formula	space group	system	theory	remark	calculated bandgap energy [eV]	lab value
double perovskite LiLa2RuO6	-	+2.4% (001) biaxial strain, out-of-plane dimension fixed	DFT-HSE06	-	2.35	-
TiScBr6	R-3	at the lattice parameters of TiGaBr6	DFT-r2SCAN	doubtful: the run may have ended in a false, metastable or unconverged electronic or spin state	0.00	-
La3Ru2Si3	C2/m	-	DFT-PBEsol	-	0.00	-
B20 cobalt monogermanide	-	-3.6% biaxial strain parallel to (001)	sX-LDA	-	0.00	unstrained CoGe (P213): band gap 0 eV (metallic, no gap)
Nb3Ru4In	R-3m	-0.75% biaxial strain parallel to (0001)	DFT-PBEsol	-	0.00	-
Pt5Zn	P4/mmm	-	DFT-HSE06	-	0.00	-
IrPt2NiAl4	Cmmm	-	DFT-r2SCAN	-	0.00	-
Sn4SeS3	Pm	-3.6% biaxial strain parallel to (010)	GLLB-SC	-	0.96	SnS0.75Se0.25 (alloy, orthorhombic, Pnma): smallest direct gap 1.2 eV (film, UV-Vis transmission)
MgPd4O8	R-3m	+1.2% shear deformation between [11-20] and [1-100]	DFT-HSE06	doubtful	1.08	-
RhPd2Pt2	C2/m	-	SCAN+rVV10	-	0.00	-
Ag2SbAlTe4	C2	-	r2SCAN0	-	1.88	-
Mg3Y3Au2Cu	P-62m	+2.4% biaxial strain parallel to (11-20)	DFT-r2SCAN	-	0.00	-
Co4Ni3Ga	I4/mmm	-0.5% biaxial strain parallel to (001)	DFT-PBEsol	-	0.00	-
Ni2Cu5	R-3m	-	DFT-r2SCAN	-	0.00	-
NaGaSe2	Ibam	on the lattice of AgGaSe2	r2SCAN+D3(BJ)	-	2.20	-
Ni8AgAu	P2/m	-	MGGAC	-	0.00	-
WO3 (tungsten trioxide)	P-42_1m	-	SOGGA11	-	0.89	WO3 (phase not stated): band gap 2.8 eV (indirect, approximate)
MgSc2S4	R-3m	-	r2SCAN+D3(BJ)	-	2.04	MgSc2S4 (Fd-3m): band gap 3.0 eV (powder, 300 K, optical)
KVS2O8	C2/m	-	DFT-HSE06	-	2.82	-
La6GdSe8	Fm-3m	-3.6% biaxial strain in the (001) plane	DFT-HSE06	-	0.00	-
Fe5PtCoNi3	P4mm	-	DFT-PBEsol	-	0.00	-
Ta2Re7	P-3m1	-	DFT-HSE06	-	0.00	-
rock-salt CaO	Fm-3m	-1.2% uniaxial strain along [110]	PBE0	-	6.00	unstrained CaO (Fm-3m): band gap 7.0 eV
WIrO4	Cmmm	-	DFT-r2SCAN	-	0.00	-